Simulation summary

## orthorhombic TaNb₂Si₆ (I2₁2₁2₁, no. 24), I212121 ordering, 67% unlike pairs
r2SCAN+rVV10 results
volume: 14 Å³/atom

## monoclinic VFe₂Pt₂ (C2/m, no. 12), -2% uniaxial strain parallel to [010]
GGA-PBEsol results
remark: doubtful
volume: 13 Å³/atom

## Ca2HfBiO6 (R3), +3% uniaxial strain along [1-100]
r²SCAN results
volume: 14 Å³/atom

## rock-salt neptunium monotelluride
HSE results
volume: 30 Å³/atom

## monoclinic K₂CdCl₄ (C2/m, no. 12)
GGA-PBEsol results
volume: 27 Å³/atom

## tetragonal RbCuCrTe₂ (I-4m2, no. 119)
GGA-PBEsol results
volume: 27 Å³/atom

## CO2 (P42/mnm), at 2 GPa
rVV10 results
volume: 12 Å³/atom
experiment: CO2 (Pa-3) at ambient pressure: volume = 14.82 Å³/atom (150 K, diffraction)

## CrPt2Cd (P4/mmm), +2.4% uniaxial strain along [110]
r²SCAN results
volume: 16 Å³/atom

## tetragonal CsTl₂NbS₄ (I-42m, no. 121)
PET-OMAD-S (machine-learned potential) results
volume: 30 Å³/atom

## ScTi2NiO6 (R3)
GGA-PBEsol results
volume: 10 Å³/atom

## rhombohedral CS₁₄ (R-3m, no. 166), under an applied pressure of 6 GPa
r2SCAN+D4 results
volume: 20 Å³/atom
experiment: CS14 (R-3m) at ambient pressure: volume = 25.30 Å³/atom (diffraction)

## cubic Ba₄Pt (Pm-3m, no. 221)
MS-B86bl results
volume: 53 Å³/atom

## tetragonal Ta₃TiW₂Pt₂ (I4mm, no. 107)
EAM (force field) results
volume: 17 Å³/atom

## triclinic CuMoSe₄ (P-1, no. 2)
r²SCAN results
volume: 21 Å³/atom

## triclinic CsS₃ (P-1, no. 2)
r²SCAN results
volume: 32 Å³/atom
experiment: volume = 30.64 Å³/atom (diffraction)

## NaMg2AlSe4 (I-42m)
vdW-DF results
volume: 28 Å³/atom

## trigonal ordered GaTe₀.₃₇₅Se₀.₆₂₅ (P3m1, no. 156), +3% biaxial strain parallel to (0001)
PET-MAD-S 1.6+D3(BJ) (machine-learned potential) results
volume: 28 Å³/atom

## tetragonal BaMgNi₅P₂ (P4/mmm, no. 123), +0.5% uniaxial strain parallel to [110]
GGA-PBEsol results
volume: 15 Å³/atom

## Cu5Au5Sn2 (P2), at 7.5 GPa
HSE results
volume: 15 Å³/atom

## HfNi2Al5 (I4/mmm), -3% biaxial strain in the (001) plane
vdW-DF3-opt1 results
volume: 14 Å³/atom

## GaBN2 (P-4m2)
MACE-MPA-0 (machine-learned potential) results
volume: 8 Å³/atom

## tetragonal Pb₄GeSTe₄ (I4mm, no. 107)
GGA-PBEsol results
volume: 31 Å³/atom

## CaRhCoP2 (I-4m2), at 8 GPa
GGA-PBEsol results
volume: 14 Å³/atom

## monoclinic Ni₃AgSn₂Sb (Cm, no. 8), -1.5% biaxial strain parallel to (100)
HISS results
volume: 17 Å³/atom